Computed values

Q: What does GGA-PBEsol give for Zn2Sn2S3Se (R3m) (remark: doubtful: the gap is so narrow that the bands may be crossed or inverted)?
A: The calculated smallest direct gap is 0.311 eV.

Task: estimate the HSE result for Al2B3N5 (No. 44) (+2% biaxial strain in the (001) plane, other dimensions held).
Answer: calculated smallest direct gap 4.571 eV

Q: What does HSE give for Zr2NbRuN4 (No. 25)?
A: The density of states within about 0.2 eV of the Fermi level is 0.422 states/eV per atom.

Task: estimate the GGA-PBEsol result for Mo3RhPt2 (No. 123).
Answer: elastic constant C33 500.9 GPa, elastic constant C44 203.2 GPa, Drude plasma energy (mean over directions) 5.914 eV, Drude plasma energy (in the basal plane) 6.375 eV, Drude plasma energy (along c) 4.863 eV and resistivity times mean free path, ρλ (mean over directions) 8.949 10⁻¹⁶ Ω m²

Q: What does HSE give for Mn3Ni (No. 221) (remark: doubtful)?
A: The mean Fermi velocity is 4.010 10⁵ m/s.

Task: estimate the PET-OMat-S (machine-learned potential) result for ScN (No. 187).
Answer: volume 11.9 Å³/atom
In experiments on ScN (Fm-3m), the volume is 10.94 Å³/atom (diffraction).

Task: estimate the PET-MAD-S 1.6 (machine-learned potential) result for VHf2NbC4 (No. 65).
Answer: formation energy -0.81 eV/atom

Q: What does HISS give for MgMn3SeTe3 (No. 5)?
A: The magnetic moment is 0.00 μB/atom.

Q: What does LDA give for GaAlB2As4 (No. 38) (remark: without LO-TO splitting)?
A: The highest zone-center phonon is 615 cm-1.

Task: estimate the HSE result for Y2BiO2 (I4/mmm) (+3% uniaxial strain along [100]).
Answer: density of states within about 0.2 eV of the Fermi level 0.107 states/eV per atom and uniaxial stress, positive in tension 2.936 GPa

Task: estimate the HSE result for CsY2TlS4 (No. 187) (on the lattice of CsY2TlSe4).
Answer: calculated smallest direct gap 3.318 eV

Task: estimate the HSE12s result for Ti2GaC (No. 160).
Answer: density of states within about 0.2 eV of the Fermi level 0.220 states/eV per atom and mean Fermi velocity 5.956 10⁵ m/s

Task: estimate the GGA-PBEsol result for Rb2Ca2SbBi (No. 99) (-1.5% uniaxial strain along [100]) (remark: doubtful).
Answer: mean electronic relative permittivity 6.602 and long-wavelength refractive index (mean over directions) 2.569

Q: What does LDA give for ScAlPAs (No. 160) (-0.5% biaxial strain in the (11-20) plane)?
A: The volume is 23.4 Å³/atom.

Q: What does rVV10 give for ScIn3O4Cl2Br2 (No. 42)?
A: The electron effective mass is 0.32 m_e.

Q: What does PET-OMAD-S (machine-learned potential) give for Sr3Ga2SnPb (No. 44) (on the lattice of Sr3Ga2SnGe) (remark: without LO-TO splitting)?
A: The highest zone-center phonon is 269 cm-1.

Q: What does optPBE-vdW give for Ag3SO4F (P-43m)?
A: The hole mass (harmonic mean over directions) is 1.406 m_e.

Task: estimate the r²SCAN result for half-Heusler ZrIrAs (No. 216).
Answer: lowest optical phonon at the zone centre (negative if imaginary) 169.3 cm⁻¹, mean lattice thermal conductivity at 300 K 12.21 W/(m K) and mean lattice thermal conductivity at 300 K with a single isotope of each element 12.50 W/(m K)

Task: estimate the GGA-PBEsol result for NaMg2InS4 (No. 121).
Answer: shear modulus (Hill average) 13.12 GPa, Young's modulus (Hill average) 36.01 GPa, elastic constant C11 63.23 GPa, elastic constant C12 40.56 GPa, elastic constant C13 43.19 GPa and elastic constant C33 48.10 GPa

Q: What does MACE-MPA-0 (machine-learned potential) give for Mg2Pd2Al (No. 71)?
A: The bulk modulus is 80 GPa.

Q: What does LDA give for MgGePN (No. 24)?
A: The volume is 15.7 Å³/atom.

Q: What does PET-OMAD-S (machine-learned potential) give for Al2CO (No. 115)?
A: The bulk modulus is 139 GPa.

Task: estimate the PBEsol+SOC result for HfVCS (No. 187) (remark: doubtful: it includes the strain energy of another functional's geometry).
Answer: formation energy -1.09 eV/atom

Q: What does MACE-MPA-0 (machine-learned potential) give for Ta2CO (No. 156) (remark: without LO-TO splitting)?
A: The highest zone-center phonon is 560 cm-1.